Simulation summary

| compound | space group | system | theory | remark | result | observed |
|---|---|---|---|---|---|---|
| A15 V3Sn | Pm-3n | - | MS2 | - | mean atomic volume 15 Å3/atom | volume 14.99 Å³/atom (diffraction) |
| clausthalite (lead monoselenide) | - | under uniaxial strain of +4.5% in the [001] direction | PBEsol | without LO-TO splitting | highest optical phonon frequency at Γ 55 cm-1 | unstrained PbSe (Fm-3m): zone-centre TO phonon 44 cm⁻¹ (300 K) |
| Al4AsP3 | P-43m | - | PBEsol | doubtful | average electronic part of the relative permittivity 8.605; isotropic average of the lattice thermal conductivity tensor at 300 K 45.60 W m-1 K-1; average κ_L at 300 K (isotopically pure) 45.60 W m-1 K-1; static refractive index n(0) averaged over directions 2.933 | - |
| sodium indate | R3̄m, No. 166 | - | PBE | - | theoretical minimum direct band gap 2.174 eV | band gap 3.9 eV (powder) |
| stannous telluride | R3̄m, No. 166 | in the unit cell of GeTe | PBE | doubtful | average DOS within approximately ±0.2 eV of the Fermi level 0.081 states/eV per atom | - |
| ZnAgSb | F4̄3m, No. 216 | - | PBEsol | - | mean atomic volume 21 Å3/atom | - |
| L1₁-ordered PtCu | - | - | PBEsol | - | C13 144.2 GPa; C33 361.8 GPa; C44 62.16 GPa; isotropic Poisson ratio (VRH) 0.328; polycrystalline longitudinal elastic wave velocity v_l 4.674 km s⁻¹; transverse acoustic velocity v_T in polycrystalline form 2.367 km s⁻¹ | - |
| zinc-blende indium monophosphide | F4̄3m, No. 216 | under uniaxial strain of +1.5% in the [001] direction | PBEsol | - | lowest ω_opt(Γ) (< 0 if imaginary) 292.8 cm-1; isotropic average of the lattice thermal conductivity tensor at 300 K 62.77 W m-1 K-1; κ_ph(300 K) perpendicular to the c axis 61.34 W m-1 K-1; c-axis lattice thermal conductivity at 300 K 65.64 W m-1 K-1; average κ_L at 300 K (isotopically pure) 63.40 W m-1 K-1 | InP (F-43m): thermal conductivity 0.68 W/(cm K) (300 K, n-type); unstrained InP (F-43m): thermal conductivity 68 W/(m K) (300 K, handbook value); unstrained InP (zincblende, F-43m): thermal conductivity 70 W/(m K) (298 K) |
| CdSe | P63/mmc | - | rSCAN | - | mean atomic volume 23 Å3/atom | CdSe (P63mc): volume 28.05 Å³/atom (diffraction) |
| HfTaC2 | P4/mmm | - | PBEsol | - | average DOS within approximately ±0.2 eV of the Fermi level 0.268 states/eV per atom; Fermi velocity averaged over the Fermi surface 7.897 10⁵ m/s; modulus of rigidity (Hill average) 222.6 GPa; polycrystalline Young's modulus (Hill) 534.4 GPa; C11 574.2 GPa; C12 195.6 GPa | HfTaC2 (alloy, Fm-3m): Young's modulus 523.8 GPa |
| ordered Mg₀.₅Zn₀.₅O | P3m1, No. 156 | under uniaxial strain of +3% in the [0001] direction | PBEsol | - | mean lateral strain ε_lat -0.902 % | - |
| BaMg₂Sb₂ | P3̄m1, No. 164 | - | PBEsol | without LO-TO splitting | highest optical phonon frequency at Γ 237 cm-1 | - |